First-principles data

formula & symmetry & case & method & volume [Å³/atom] & experiment \\
\hline
Co₇Ag & Fmm2 & +1% equibiaxial strain in (001) & MACE-MPA-0 (machine-learned potential) & 12.0 & - \\
tetragonal SrZrO₃ & - & 3 GPa & LDA & 13.2 & SrZrO3 (Pnma) at ambient pressure: volume 13.79 Å³/atom (diffraction) \\
Sn₂HgS₃ & I4/mmm & - & SCAN+rVV10 & 22.9 & - \\
SrTlO6I & P312 & -2% uniaxial strain along [1-100] & SOGGA11 & 16.6 & - \\